| Compound | Symmetry | System | Theory | Remark | Result | measured |
|---|---|---|---|---|---|---|
| GdSnN | P4/nmm | at 2 GPa | DFT-r2SCAN | - | electronic density of states near the Fermi level (within about 0.2 eV) 0.456 states/eV per atom; spin polarisation near the Fermi level 26.50 %; maximum local spin moment 6.867 Bohr magnetons | - |
| La2RhAu | Amm2 | - | DFT-r2SCAN | - | electronic density of states near the Fermi level (within about 0.2 eV) 0.632 states/eV per atom; mean Fermi velocity ⟨vF⟩ 4.671 10⁵ m/s; direction-averaged ωp 4.103 eV; orientation-averaged ρλ product 15.97 10⁻¹⁶ Ω m² | - |
| BaZn2GeAl | I4mm | - | DFT (LDA) | - | electronic density of states near the Fermi level (within about 0.2 eV) 0.322 states/eV per atom | - |
| rhombohedral AuCu | R-3m, #166 | - | DFT (LDA) | - | electronic density of states near the Fermi level (within about 0.2 eV) 0.306 states/eV per atom; mean Fermi velocity ⟨vF⟩ 11.00 10⁵ m/s | - |
| PbSn2ZnTe4 | C2/m | - | DFT-r2SCAN | - | electronic density of states near the Fermi level (within about 0.2 eV) 0.115 states/eV per atom | - |
| Fe3Ga | Immm | +2% uniaxial strain along [010], other dimensions held | DFT (LDA) | - | electronic density of states near the Fermi level (within about 0.2 eV) 1.158 states/eV per atom; mean Fermi velocity ⟨vF⟩ 1.946 10⁵ m/s; spin polarisation near the Fermi level -8.38 %; maximum local spin moment 1.854 Bohr magnetons; E_strain 3.387 meV atom⁻¹; axial stress under uniaxial loading (tensile positive) 5.398 GPa | unstrained Fe3Ga (Fm-3m): ordered moment 2.5 μB (for Fe) |
| tetragonal MgLaCoAl2 | P4/mmm, #123 | - | DFT-PBEsol | - | electronic density of states near the Fermi level (within about 0.2 eV) 0.319 states/eV per atom; G_VRH 56.71 GPa; Young's modulus (Voigt–Reuss–Hill average) 137.4 GPa; c11 209.5 GPa; c12 21.50 GPa; c13 16.26 GPa | - |
| C49 hafnium digermanide | - | biaxial ε∥ = -3%, (010) plane | DFT-PBEsol | - | electronic density of states near the Fermi level (within about 0.2 eV) 0.299 states/eV per atom; E_strain 25.39 meV atom⁻¹; average in-plane stress (tensile positive) -8.244 GPa | - |
| trigonal B3N2As | P3m1, #156 | at 8 GPa | HISS | - | electronic density of states near the Fermi level (within about 0.2 eV) 0.046 states/eV per atom | - |
| 2H-TaS2 | P63/mmc | +3% biaxial strain in the (0001) plane, other dimensions held | HSEsol | - | electronic density of states near the Fermi level (within about 0.2 eV) 0.696 states/eV per atom | - |
| MoRu3Al2 | P4/mmm | - | LDA (VWN) | - | electronic density of states near the Fermi level (within about 0.2 eV) 0.658 states/eV per atom | - |
| tetragonal Zr2FeIn | P4/mmm, #123 | - | optB86b-vdW | - | electronic density of states near the Fermi level (within about 0.2 eV) 0.805 states/eV per atom; spin polarisation near the Fermi level 26.22 %; maximum local spin moment 1.038 Bohr magnetons | - |
| cubic ZrNi4Au | F-43m, #216 | - | DFT (LDA) | - | electronic density of states near the Fermi level (within about 0.2 eV) 0.613 states/eV per atom | - |
| AgZn3 | I4/mmm | - | DFT-HSE06 | - | electronic density of states near the Fermi level (within about 0.2 eV) 0.264 states/eV per atom | - |
| monoclinic Zr2CoSi2 | C2/m, #12 | uniaxially strained by +1.6% along [010], zero transverse strain | HISS | - | electronic density of states near the Fermi level (within about 0.2 eV) 0.406 states/eV per atom; E_strain 3.766 meV atom⁻¹; axial stress under uniaxial loading (tensile positive) 4.850 GPa | - |
| tetragonal Zr2TiHfN4 | I4/mmm, #139 | - | DFT (LDA) | - | electronic density of states near the Fermi level (within about 0.2 eV) 0.359 states/eV per atom | - |
| Ta4Nb3 | R-3m | - | DFT-PBEsol | - | electronic density of states near the Fermi level (within about 0.2 eV) 1.365 states/eV per atom; G_VRH 55.83 GPa; Young's modulus (Voigt–Reuss–Hill average) 153.0 GPa; c11 269.0 GPa; c12 157.7 GPa; c13 163.9 GPa | - |
| NbRh | P4/mmm | +3.6% shear strain between [100] and [001] | SCAN+rVV10 | - | electronic density of states near the Fermi level (within about 0.2 eV) 0.763 states/eV per atom; mean Fermi velocity ⟨vF⟩ 6.402 10⁵ m/s; E_strain 7.463 meV atom⁻¹; τ_shear 4.270 GPa | - |
| YHfIr2Al | I-4m2 | on the lattice of YTiIr2Al | BEEF-vdW | - | electronic density of states near the Fermi level (within about 0.2 eV) 0.660 states/eV per atom | - |
| trigonal CoCu2Sn2 | P3m1, #156 | at 16 GPa | DFT-PBEsol | - | electronic density of states near the Fermi level (within about 0.2 eV) 0.373 states/eV per atom | - |
| PdInO2 | P63/mmc | - | AM05 | - | electronic density of states near the Fermi level (within about 0.2 eV) 0.196 states/eV per atom | - |
| orthorhombic Ti3TaN2 | Imm2, #44 | - | revTPSS | doubtful: the average over energy may be far from the value at the Fermi level itself, and can even change the other way | electronic density of states near the Fermi level (within about 0.2 eV) 0.514 states/eV per atom | - |
| Hf6CNO | P312 | -4.5% uniaxial strain along [1-100] | DFT-PBEsol | - | electronic density of states near the Fermi level (within about 0.2 eV) 0.680 states/eV per atom; E_strain 27.03 meV atom⁻¹; axial stress under uniaxial loading (tensile positive) -12.27 GPa | - |
| tetragonal HfZrMoIr | P4mm, #99 | - | DFT-HSE06 | - | electronic density of states near the Fermi level (within about 0.2 eV) 0.637 states/eV per atom; mean Fermi velocity ⟨vF⟩ 4.198 10⁵ m/s | - |